Calculated properties

Ni4KGe3 (P4/mmm, #123)
functional: r²SCAN
bulk modulus B0: 60 GPa

WClF3 (Immm, #71)
functional: r²SCAN
formation energy: -2.16 eV atom⁻¹

ilmenite-type SnCdO3
functional: r²SCAN
magnetization M: 0.00 μ_B/atom

Cd3AsI2Br (Pm, #6)
functional: r2SCAN+rVV10
density ρ: 4.95 g/cm³
signed distance to the hull of all other phases (positive above): 33 meV per atom
cohesive energy of the solid: 2.19 eV atom⁻¹

BeHfN2 (P3m1)
functional: GGA-PBEsol
density ρ: 8.73 g/cm³
signed distance to the hull of all other phases (positive above): 147 meV per atom

Sr4NaSiS4 (I-4, #82)
functional: r²SCAN
elastic shear modulus: 26 GPa
Young's modulus (Y): 65 GPa

Li2Al2W3TeO16 (P1)
functional: r²SCAN
calculated minimum vertical gap between the valence and conduction bands: 3.22 eV

Pb4Au3Th3 (I-43d, #220)
functional: r²SCAN
density ρ: 13.23 g/cm³
signed distance to the hull of all other phases (positive above): -53 meV per atom
cohesive energy of the solid: 4.54 eV atom⁻¹
density of states at the Fermi energy: 0.79 per eV per atom

Zr21Y6C26 (Fm-3m, #225)
functional: r²SCAN
elastic shear modulus: 139 GPa
Young's modulus (Y): 338 GPa

Al4Zn2Au3Pd3 (P4/mmm, #123)
functional: r²SCAN
density ρ: 10.63 g/cm³
signed distance to the hull of all other phases (positive above): 72 meV per atom
cohesive energy of the solid: 3.85 eV atom⁻¹
density of states at the Fermi energy: 0.25 per eV per atom

FeSbO4(310) surface (I4_1md, #109)
functional: r²SCAN
remark: may be polar
surface energy: 1.39 J/m²

Ta2Ti2Cu3NaO12 (Pn-3, #201)
functional: r²SCAN
formation energy: -2.43 eV atom⁻¹

24R-SiC
functional: HSE
calculated band-gap energy: 2.61 eV
experimental value: band gap 2.73 eV (24-layer polytype, optical)

SnIn6Pb11Te12I6 (Cm, #8)
functional: r2SCAN+rVV10
atomic volume: 34.4 A^3/atom

Ni4ScGe (Cccm, #66)
functional: r²SCAN
density ρ: 7.53 g/cm³
signed distance to the hull of all other phases (positive above): 24 meV per atom
cohesive energy of the solid: 4.85 eV atom⁻¹
density of states at the Fermi energy: 0.75 per eV per atom

LiCs2Ge3As (P2_13, #198)
functional: HSE
calculated minimum vertical gap between the valence and conduction bands: 2.29 eV
calculated energy gap including spin-orbit interaction: 2.26 eV
density ρ: 4.22 g/cm³
signed distance to the hull of all other phases (positive above): 37 meV per atom